Calculated properties

Calculations on IrNi3 in Imm2 with SevenNet-0 (machine-learned potential) yield a volume of 12 Å³ per atom. With DFT-HSE06, we obtain for Zr2CuAsP in P3m1 (periodic 4/4 multilayer) a formation energy of -1.0 eV per atom. With PET-OMat-S (machine-learned potential), we obtain for VFeNi2 in P4/mmm a formation energy of -0.2 eV per atom. With DFT (LDA), we obtain for Ti2GaGe in P63/mmc (remark: doubtful: it includes the strain energy of another functional's geometry) a formation energy of -0.3 eV per atom. Calculations on NbAu4Ag in P4/mmm with DFT-HSE06 yield a density of states within about 0.4 eV of the Fermi level of 0.364 states/eV per atom. Calculations on CoPdPt6Si4 in Pm with optB88-vdW (remark: doubtful: it includes the strain energy of another functional's geometry) yield a formation energy of -0.5 eV per atom. With DFT-r2SCAN, we obtain for ZnIn2GeP4 in I-42m a volume of 23 Å³ per atom. With PET-OMat-S (machine-learned potential), we obtain for TiNbAl2 in P4/mmm (periodic 2/2 multilayer) a formation energy of -0.4 eV per atom. With PET-OMat-S (machine-learned potential), we obtain for Nb2Cd3Ir3 in R-3m (periodic 1/1 multilayer) a volume of 17 Å³ per atom. Calculations on Cs2Pb2AsP in R3m (1 + 1 superlattice) with DFT-HSE06 yield a density of 5.882 g/cm³, a mean distance to the nearest neighbour of 3.020 Å, a lattice constant a of 4.310 Å, a lattice constant c of 41.38 Å, a mean distance from As to its 3 nearest neighbours of 2.825 Å and a mean distance from P to its 3 nearest neighbours of 2.782 Å. With HSE06+D3(BJ), we obtain for CuSF in C2/m (remark: doubtful: it relaxed to a cell whose proportions differ from the given one's by over 8%) a formation energy of -0.7 eV per atom. With DFT-r2SCAN, we obtain for ordered LaGe0.25Si0.75 in Pmm2 a formation energy of -0.8 eV per atom. With DFT-PBEsol, we obtain for W2IrPt in P2/m (4 + 4 superlattice) a density of states within about 0.4 eV of the Fermi level of 0.553 states/eV per atom. With SevenNet-0 (machine-learned potential), we obtain for Nb3Tl in Pm-3n a volume of 19 Å³ per atom. When it is measured, the volume is 18.58 Å³/atom (diffraction). With DFT-r2SCAN, we obtain for IrAl2 in Fm-3m a volume of 17 Å³ per atom. With DFT-HSE06, we obtain for Ag2SnAsSe4 in P1 a density of states within about 0.4 eV of the Fermi level of 0.332 states/eV per atom. Calculations on Au2Ga in I4/mmm with RPA@r2SCAN (remark: doubtful: it includes the strain energy of another functional's geometry) yield a formation energy of -0.1 eV per atom. With MACE-MPA-0 (machine-learned potential), we obtain for La2Ir3NiAs2P2 in P2 (periodic 2/2 multilayer) a bulk modulus of 131 GPa. Calculations on NbMoIr2Co4 in C2 (periodic 2/2 multilayer) with SevenNet-0 (machine-learned potential) yield a volume of 13 Å³ per atom. With PET-OMat-S (machine-learned potential), we obtain for RuSiTe4 in P21/c (1 + 1 superlattice) an elastic Debye temperature of 232.3 K. With DFT-PBEsol, we obtain for Sr3Ca3SeTeS4 in C2 (periodic 2/2 multilayer) a hole mass (harmonic mean over directions) of 0.482 m_e. Calculations on rock-salt ZnTe in Fm-3m with DFT-PBEsol yield a volume of 23 Å³ per atom. In the lab, ZnTe (F-43m) shows a volume of 28.08 Å³/atom (diffraction). Calculations on NbWGa in I4mm with DFT-PBEsol yield a density of states within about 0.4 eV of the Fermi level of 0.486 states/eV per atom. With PET-OMat-S (machine-learned potential), we obtain for MnCo2Ga4 in P4/mmm an elastic constant C44 of 81.08 GPa, a Poisson's ratio (Hill average) of 0.292, a longitudinal speed of sound in a polycrystal of 4.743 km/s, a transverse speed of sound in a polycrystal of 2.570 km/s and an elastic Debye temperature of 357.4 K. With DFT-PBEsol, we obtain for U2BiSbTe2 in P21/m (periodic 2/2 multilayer) a formation energy of -0.4 eV per atom. With DFT-r2SCAN, we obtain for V2SnSb in Pmmm (1 + 1 superlattice) a formation energy of -0.1 eV per atom. Calculations on HfZrB in P2/c (periodic 2/2 multilayer) with DFT-PBEsol yield a theoretical band gap of 0.0 eV. Calculations on Ag2ScAlO4 in P2/c (periodic 2/2 multilayer) with AK13 yield a mean electron effective mass of 0.60 electron masses. With DFT-r2SCAN, we obtain for KRbGd2Se2S2 in Pm (2 + 2 superlattice) a largest spin moment on one atom of 6.770 μB. With DFT (LDA), we obtain for ordered NbSe0.5S0.5 in Pmm2 (periodic 1/1 multilayer) a density of states within about 0.4 eV of the Fermi level of 0.575 states/eV per atom. With DFT-r2SCAN, we obtain for TiAuGeSi in P4/nmm (remark: doubtful) a refractive index at 589 nm of 3.513. Calculations on IrGe in Pnma with DFT-PBEsol yield a formation energy of -0.3 eV per atom. Measurements on IrGe (Pnma) find a formation enthalpy of -66.2 kJ/mol (by direct synthesis calorimetry).